Computed values

Within PET-OMAD-S+D3(BJ) (machine-learned potential), IMgScSe2 (#119) (at a pressure of 3 GPa) (remark: without LO-TO splitting) is found to have a highest zone-center phonon of 342 cm⁻¹.

Within r2SCAN, GeSi3 (C2/m) (at 3 GPa) (remark: without LO-TO splitting) is found to have a highest zone-center phonon of 526 cm⁻¹. Measurements on Si0.75Ge0.25 (diamond-type random alloy, Fd-3m) find a highest zone-centre phonon of 502 cm⁻¹ (film, 300 K, Raman scattering).

Within PET-OMAD-S (machine-learned potential), In2AsSb (P3m1) (at 1.5 GPa) (remark: without LO-TO splitting) is found to have a highest zone-center phonon of 207 cm⁻¹.

NaCl-type BaS (uniaxially strained by +1% along [110]) was studied in AM05 (remark: without LO-TO splitting), where its highest zone-center phonon equals 153 cm⁻¹. When unstrained BaS (Fm-3m) is measured, the highest zone-centre phonon is 150 cm⁻¹ (infrared reflection TO mode).

Within SevenNet-l3i5 (machine-learned potential), RuPtO4 (Cmmm) (remark: without LO-TO splitting) is found to have a highest zone-center phonon of 728 cm⁻¹.

Within CHGNet 0.3.0 (machine-learned potential), AlBiLaO6Sc (#146) (remark: without LO-TO splitting) is found to have a highest zone-center phonon of 656 cm⁻¹.

Within PBE, rocksalt PbS (ε_biax = +0.75% in the (001) plane) (remark: without LO-TO splitting) is found to have a highest zone-center phonon of 39 cm⁻¹. Experiment gives unstrained PbS (Fm-3m) a highest zone-centre phonon of 65.04 cm⁻¹ (300 K, zone-centre TO phonon).

Within PET-MAD-S 1.6 (machine-learned potential), C54 Al2Ru (uniaxially strained by -1% along [100]) (remark: without LO-TO splitting) is found to have a highest zone-center phonon of 470 cm⁻¹.

TlSe-type TlInS2 (I4/mcm) was studied in optB88-vdW (remark: without LO-TO splitting), where its highest zone-center phonon equals 318 cm⁻¹.

C2SiTi (#156) was studied in PBE (remark: without LO-TO splitting), where its highest zone-center phonon equals 806 cm⁻¹.

Within r2SCAN, CdMg2O6Zn3 (#8) (uniaxially strained by -1.5% along [001]) (remark: without LO-TO splitting) is found to have a highest zone-center phonon of 593 cm⁻¹.

Ga2Ge2Te5 (#164) (in the Ge2Sc2Te5 lattice) was studied in rVV10 (remark: without LO-TO splitting), where its highest zone-center phonon equals 162 cm⁻¹.

Within PET-OMat-S (machine-learned potential), MgO8SnV2 (#38) (remark: without LO-TO splitting) is found to have a highest zone-center phonon of 826 cm⁻¹.

Within MACE-MPA-0 (machine-learned potential), PbZn3S4 (P3m1) (remark: without LO-TO splitting) is found to have a highest zone-center phonon of 312 cm⁻¹.

rocksalt IRb (at a pressure of 1 GPa) was studied in PBE (remark: without LO-TO splitting), where its highest zone-center phonon equals 80 cm⁻¹. In experiments on IRb (Fm-3m), the highest zone-centre phonon is 76 cm⁻¹ (film, far-infrared transmission).

HgPb (P-6m2) was studied in PET-MAD-S 1.6 (machine-learned potential) (remark: without LO-TO splitting), where its highest zone-center phonon equals 82 cm⁻¹.

Within PBE, ordered AlAs0.5Sb0.5 (#115) (remark: without LO-TO splitting) is found to have a highest zone-center phonon of 348 cm⁻¹.

Within PET-OMat-S (machine-learned potential), cuprite Cu2O (+3% strain along [111], no Poisson relaxation) (remark: without LO-TO splitting) is found to have a highest zone-center phonon of 601 cm⁻¹. As measured, unstrained Cu2O (Pn-3m) has a highest zone-centre phonon of 79 meV (Γ4- (Γ15-) mode).

Within PBEsol, zincblende BP (#216) (ε_biax = -3% in the (111) plane) (remark: without LO-TO splitting) is found to have a highest zone-center phonon of 865 cm⁻¹. As measured, unstrained BP (zinc blende, F-43m) has a highest zone-centre phonon of 794 cm⁻¹ (300 K, Raman scattering).

Within LDA, an atomically thin sheet of GeSe (biaxially strained in plane by +1.5%) (remark: without LO-TO splitting) is found to have a highest zone-center phonon of 243 cm⁻¹.

ordered Cd0.5Zn0.5Se (#160) was studied in PBEsol+D3 (remark: without LO-TO splitting), where its highest zone-center phonon equals 231 cm⁻¹.

O9Pb3Ti2Zr (#123) was studied in PBE+U (remark: without LO-TO splitting), where its highest zone-center phonon equals 706 cm⁻¹.

CaF2-type Ga2Pt (ε_biax = +0.8% in the (001) plane) was studied in SevenNet-0 (machine-learned potential) (remark: without LO-TO splitting), where its highest zone-center phonon equals 143 cm⁻¹.

Within PBEsol, VFeSb (F-43m) (remark: without LO-TO splitting) is found to have a highest zone-center phonon of 288 cm⁻¹.